Simulation summary

We ran PET-OMAD-S+D3(BJ) (machine-learned potential) on α-HfNBr and found that its mean phonon thermal conductivity κph at a temperature of 300 K is 7.504 W/(m·K) and its mean κ_lat of the monoisotopic crystal at T = 300 K is 7.575 W/(m·K). When ordered Ga₀.₄Al₀.₆N (space group Imm2, no. 44) (under an applied pressure of 20 GPa) is calculated with PET-OMat-S (machine-learned potential), the mean phonon thermal conductivity κph at a temperature of 300 K is 136.1 W/(m·K) and the mean κ_lat of the monoisotopic crystal at T = 300 K is 146.8 W/(m·K). When ordered Al₀.₅In₀.₅N (space group P4̄m2, no. 115) is calculated with PET-OMAD-S (machine-learned potential), the mean phonon thermal conductivity κph at a temperature of 300 K is 97.75 W/(m·K), the lattice thermal conductivity perpendicular to the c axis at 300 K is 114.2 W/(m·K), the c-axis phonon thermal conductivity κph at T = 300 K is 64.74 W/(m·K) and the mean κ_lat of the monoisotopic crystal at T = 300 K is 98.77 W/(m·K). We ran PET-OMAD-S (machine-learned potential) on ordered Ga₀.₂₅Al₀.₇₅As₀.₇₅P₀.₂₅ (space group R3m, no. 160) and found that its mean phonon thermal conductivity κph at a temperature of 300 K is 30.71 W/(m·K), its lattice thermal conductivity perpendicular to the c axis at 300 K is 29.50 W/(m·K), its c-axis phonon thermal conductivity κph at T = 300 K is 33.15 W/(m·K) and its mean κ_lat of the monoisotopic crystal at T = 300 K is 31.17 W/(m·K). We ran PET-OMAD-S (machine-learned potential) on ordered MgSn₀.₅Si₀.₅N₂ (space group I4̄2m, no. 121) (under an applied pressure of 20 GPa) and found that its mean phonon thermal conductivity κph at a temperature of 300 K is 53.07 W/(m·K), its lattice thermal conductivity perpendicular to the c axis at 300 K is 57.68 W/(m·K), its c-axis phonon thermal conductivity κph at T = 300 K is 43.85 W/(m·K) and its mean κ_lat of the monoisotopic crystal at T = 300 K is 59.54 W/(m·K). We ran PET-OMat-S (machine-learned potential) on Ga₂AlPAs₂ (space group P3m1, no. 156) (+0.75% biaxial strain parallel to (0001)) and found that its mean phonon thermal conductivity κph at a temperature of 300 K is 27.77 W/(m·K), its lattice thermal conductivity perpendicular to the c axis at 300 K is 30.75 W/(m·K), its c-axis phonon thermal conductivity κph at T = 300 K is 21.80 W/(m·K) and its mean κ_lat of the monoisotopic crystal at T = 300 K is 28.18 W/(m·K). We ran DFT (PBEsol) on Na2O (space group P42/mnm) and found that its mean phonon thermal conductivity κph at a temperature of 300 K is 7.374 W/(m·K), its lattice thermal conductivity perpendicular to the c axis at 300 K is 6.416 W/(m·K), its c-axis phonon thermal conductivity κph at T = 300 K is 9.291 W/(m·K) and its mean κ_lat of the monoisotopic crystal at T = 300 K is 7.375 W/(m·K). When AlAs (space group P42/mnm) (-3.6% uniaxial strain along [110]) is calculated with PET-OMat-S (machine-learned potential), the mean phonon thermal conductivity κph at a temperature of 300 K is 21.73 W/(m·K), the lattice thermal conductivity perpendicular to the c axis at 300 K is 17.84 W/(m·K), the c-axis phonon thermal conductivity κph at T = 300 K is 29.51 W/(m·K) and the mean κ_lat of the monoisotopic crystal at T = 300 K is 21.73 W/(m·K). When unstrained AlAs (F-43m) is measured, the thermal conductivity is 0.91 W/(cm K) and the thermal conductivity is 84 W/(m K) (bulk, approximate value). When unstrained AlAs (zincblende, F-43m) is measured, the thermal conductivity is 0.91 W/(cm K) (300 K). When zinc blende CdO is calculated with PET-OMat-S (machine-learned potential), the mean phonon thermal conductivity κph at a temperature of 300 K is 20.76 W/(m·K) and the mean κ_lat of the monoisotopic crystal at T = 300 K is 21.79 W/(m·K). When hexagonal ZnTe (space group P6₃mc, no. 186) (strained +2.25% in shear between [11̄00] and [112̄0]) is calculated with PET-OMat-S (machine-learned potential), the mean phonon thermal conductivity κph at a temperature of 300 K is 12.79 W/(m·K), the lattice thermal conductivity perpendicular to the c axis at 300 K is 12.72 W/(m·K), the c-axis phonon thermal conductivity κph at T = 300 K is 12.95 W/(m·K) and the mean κ_lat of the monoisotopic crystal at T = 300 K is 13.19 W/(m·K). Experiment gives unstrained ZnTe (F-43m) a thermal conductivity of 18 W/(m K) (300 K) and a thermal conductivity of 0.18 W/(cm K) (300 K, lattice part). We ran PET-OMat-S+D3(BJ) (machine-learned potential) on zinc blende GaSb and found that its mean phonon thermal conductivity κph at a temperature of 300 K is 26.36 W/(m·K) and its mean κ_lat of the monoisotopic crystal at T = 300 K is 27.11 W/(m·K). As measured, it has a thermal conductivity of 40 W/(m K) (300 K). When Ta2O5 (space group Pmmn) (+0.8% biaxial strain in the (100) plane) is calculated with DFT (PBEsol), the mean phonon thermal conductivity κph at a temperature of 300 K is 12.84 W/(m·K) and the mean κ_lat of the monoisotopic crystal at T = 300 K is 12.84 W/(m·K). In the lab, Ta2O5 (phase not stated) shows a thermal conductivity of 0.2 W/(m K) (thin film coating, photothermal displacement). We ran PET-OMat-S+D3(BJ) (machine-learned potential) on Al₅BN₆ (space group P31m, no. 157) (uniaxial strain ∥ [0001]: +1%) and found that its mean phonon thermal conductivity κph at a temperature of 300 K is 116.5 W/(m·K), its lattice thermal conductivity perpendicular to the c axis at 300 K is 112.8 W/(m·K), its c-axis phonon thermal conductivity κph at T = 300 K is 123.7 W/(m·K) and its mean κ_lat of the monoisotopic crystal at T = 300 K is 117.1 W/(m·K). When ordered Zn₀.₅Cd₀.₅Te (space group P4̄m2, no. 115) (4/4 superlattice) is calculated with PET-OMat-S (machine-learned potential), the mean phonon thermal conductivity κph at a temperature of 300 K is 3.727 W/(m·K), the lattice thermal conductivity perpendicular to the c axis at 300 K is 4.141 W/(m·K), the c-axis phonon thermal conductivity κph at T = 300 K is 2.897 W/(m·K) and the mean κ_lat of the monoisotopic crystal at T = 300 K is 3.798 W/(m·K). When Zn0.5Cd0.5Te (alloy, F-43m) is measured, the thermal conductivity is 2.473 W/(m K) (295 K, photopyroelectric diffusivity and effusivity). When Si (space group C2/m, no. 12) is calculated with PET-OMat-S (machine-learned potential), the mean phonon thermal conductivity κph at a temperature of 300 K is 57.62 W/(m·K) and the mean κ_lat of the monoisotopic crystal at T = 300 K is 59.70 W/(m·K). As measured, Si (Fd-3m) has a thermal conductivity of 157 W/(m K) (intrinsic, pure). We ran DFT (PBEsol) on Cu2ZnSnS4 (space group I-4) (-4.5% uniaxial strain along [001]) (remark: doubtful: differences from other cells or methods may come from unequal k-meshes, smearings or other settings) and found that its mean phonon thermal conductivity κph at a temperature of 300 K is 11.93 W/(m·K), its lattice thermal conductivity perpendicular to the c axis at 300 K is 12.41 W/(m·K), its c-axis phonon thermal conductivity κph at T = 300 K is 10.97 W/(m·K) and its mean κ_lat of the monoisotopic crystal at T = 300 K is 12.17 W/(m·K). In experiments on unstrained Cu2ZnSnS4 (I-4), the thermal conductivity is 4.72 W/(m K) (300 K) and the thermal conductivity is 5.1 W/(m K) (single crystal, 295 K, 3-omega method). We ran PET-MAD-S 1.6 (machine-learned potential) on ordered Sc₀.₅Al₀.₅N (space group Pmc2₁, no. 26) (uniaxial strain ∥ [010]: +1.5%) (remark: doubtful: it relaxed to a cell whose proportions differ from the given one's by over 8%) and found that its mean phonon thermal conductivity κph at a temperature of 300 K is 47.47 W/(m·K) and its mean κ_lat of the monoisotopic crystal at T = 300 K is 47.48 W/(m·K). When Rb₂Te₅ (space group C2/m, no. 12) is calculated with PET-OMat-S (machine-learned potential), the mean phonon thermal conductivity κph at a temperature of 300 K is 0.399 W/(m·K) and the mean κ_lat of the monoisotopic crystal at T = 300 K is 0.401 W/(m·K). We ran PET-MAD-S 1.6 (machine-learned potential) on BeZn₂Te₃ (space group Imm2, no. 44) and found that its mean phonon thermal conductivity κph at a temperature of 300 K is 20.14 W/(m·K) and its mean κ_lat of the monoisotopic crystal at T = 300 K is 21.12 W/(m·K). We ran r2SCAN+D3(BJ) on SnPbS₄ (space group P3m1, no. 156) (1/1 superlattice) and found that its mean phonon thermal conductivity κph at a temperature of 300 K is 5.758 W/(m·K), its lattice thermal conductivity perpendicular to the c axis at 300 K is 8.205 W/(m·K), its c-axis phonon thermal conductivity κph at T = 300 K is 0.865 W/(m·K) and its mean κ_lat of the monoisotopic crystal at T = 300 K is 5.819 W/(m·K). We ran PET-OMAD-S+D3(BJ) (machine-learned potential) on SiS₂ (space group Pna2₁, no. 33) and found that its mean phonon thermal conductivity κph at a temperature of 300 K is 5.608 W/(m·K) and its mean κ_lat of the monoisotopic crystal at T = 300 K is 5.662 W/(m·K). When monoclinic HfO₂ (space group P2₁/c, no. 14) (-1% biaxial strain parallel to (010)) is calculated with PET-OMat-S (machine-learned potential), the mean phonon thermal conductivity κph at a temperature of 300 K is 10.95 W/(m·K) and the mean κ_lat of the monoisotopic crystal at T = 300 K is 10.99 W/(m·K). In the lab, unstrained HfO2 (monoclinic, P21/c) shows a thermal conductivity of 1.67 W/(m K) (311 K). When CdAs2 (space group I4122) is calculated with DFT (PBEsol), the mean phonon thermal conductivity κph at a temperature of 300 K is 3.023 W/(m·K), the lattice thermal conductivity perpendicular to the c axis at 300 K is 2.239 W/(m·K), the c-axis phonon thermal conductivity κph at T = 300 K is 4.591 W/(m·K) and the mean κ_lat of the monoisotopic crystal at T = 300 K is 3.040 W/(m·K). We ran PET-OMat-S (machine-learned potential) on PtS (space group P42/mmc) (-1% uniaxial strain along [100]) and found that its mean phonon thermal conductivity κph at a temperature of 300 K is 59.14 W/(m·K), its lattice thermal conductivity perpendicular to the c axis at 300 K is 58.95 W/(m·K), its c-axis phonon thermal conductivity κph at T = 300 K is 59.51 W/(m·K) and its mean κ_lat of the monoisotopic crystal at T = 300 K is 61.78 W/(m·K). We ran PET-MAD-S 1.6 (machine-learned potential) on 15R-ZnS (space group R3m) (+3% biaxial strain in the (0001) plane) (remark: doubtful: a label or description may not fit the structure that was computed) and found that its mean phonon thermal conductivity κph at a temperature of 300 K is 22.31 W/(m·K), its lattice thermal conductivity perpendicular to the c axis at 300 K is 23.87 W/(m·K), its c-axis phonon thermal conductivity κph at T = 300 K is 19.20 W/(m·K) and its mean κ_lat of the monoisotopic crystal at T = 300 K is 23.52 W/(m·K). As measured, unstrained ZnS (F-43m) has a thermal conductivity of 27 W/(m K) (m-ZnS grade). As measured, unstrained ZnS (phase not stated) has a thermal conductivity of 27 W/(m K) (grade ZnS(m)). As measured, unstrained ZnS (wurtzite, P63mc) has a thermal conductivity of 27 W/(m K) (in the basal plane). When ordered Cd₀.₅Hg₀.₅Te (space group I4̄2d, no. 122) is calculated with DFT (r2SCAN) (remark: doubtful: two programs disagree under PBEsol), the mean phonon thermal conductivity κph at a temperature of 300 K is 1.163 W/(m·K), the lattice thermal conductivity perpendicular to the c axis at 300 K is 1.191 W/(m·K) and the mean κ_lat of the monoisotopic crystal at T = 300 K is 1.166 W/(m·K). When chalcopyrite BeSiN2 (space group I-42d) (at 7.5 GPa) is calculated with PET-OMat-S (machine-learned potential), the mean phonon thermal conductivity κph at a temperature of 300 K is 193.8 W/(m·K), the lattice thermal conductivity perpendicular to the c axis at 300 K is 185.9 W/(m·K), the c-axis phonon thermal conductivity κph at T = 300 K is 209.7 W/(m·K) and the mean κ_lat of the monoisotopic crystal at T = 300 K is 203.5 W/(m·K). We ran PET-OMat-S (machine-learned potential) on ordered SrS₀.₅Se₀.₅ (space group R3̄m, no. 166) and found that its mean phonon thermal conductivity κph at a temperature of 300 K is 5.376 W/(m·K), its lattice thermal conductivity perpendicular to the c axis at 300 K is 5.191 W/(m·K), its c-axis phonon thermal conductivity κph at T = 300 K is 5.747 W/(m·K) and its mean κ_lat of the monoisotopic crystal at T = 300 K is 5.466 W/(m·K). When α-MgSO₄ is calculated with DFT (r2SCAN) (remark: doubtful: two programs disagree under PBEsol), the mean phonon thermal conductivity κph at a temperature of 300 K is 6.038 W/(m·K) and the mean κ_lat of the monoisotopic crystal at T = 300 K is 6.079 W/(m·K). We ran PET-OMAD-S (machine-learned potential) on Ga2AlBN4 (space group P-42m) (+1.5% biaxial strain in the (001) plane) and found that its mean phonon thermal conductivity κph at a temperature of 300 K is 68.67 W/(m·K), its lattice thermal conductivity perpendicular to the c axis at 300 K is 74.80 W/(m·K), its c-axis phonon thermal conductivity κph at T = 300 K is 56.41 W/(m·K) and its mean κ_lat of the monoisotopic crystal at T = 300 K is 73.82 W/(m·K). We ran DFT (PBEsol) on ordered HgTe₀.₇₅S₀.₂₅ (space group P4̄3m, no. 215) (remark: doubtful) and found that its mean phonon thermal conductivity κph at a temperature of 300 K is 0.406 W/(m·K) and its mean κ_lat of the monoisotopic crystal at T = 300 K is 0.407 W/(m·K). We ran DFT (r2SCAN) on NaCl-type BaO (under an applied pressure of 0.5 GPa) and found that its mean phonon thermal conductivity κph at a temperature of 300 K is 3.989 W/(m·K) and its mean κ_lat of the monoisotopic crystal at T = 300 K is 3.996 W/(m·K). In experiments on BaO (Fm-3m) at ambient pressure, the thermal conductivity is 2.3 W/(m K) (300 K).